formula, symmetry, system, method, remark, highest optical phonon frequency at Γ [cm⁻¹], observed
2H-lead(II) iodide, P-3m1, +3% isotropic strain within the (0001) plane, r2SCAN+rVV10, without LO-TO splitting, 105, "PbI2 (layered hexagonal, P-3m1): highest zone-centre phonon = 94.1 cm⁻¹ (film, 300 K, Raman)"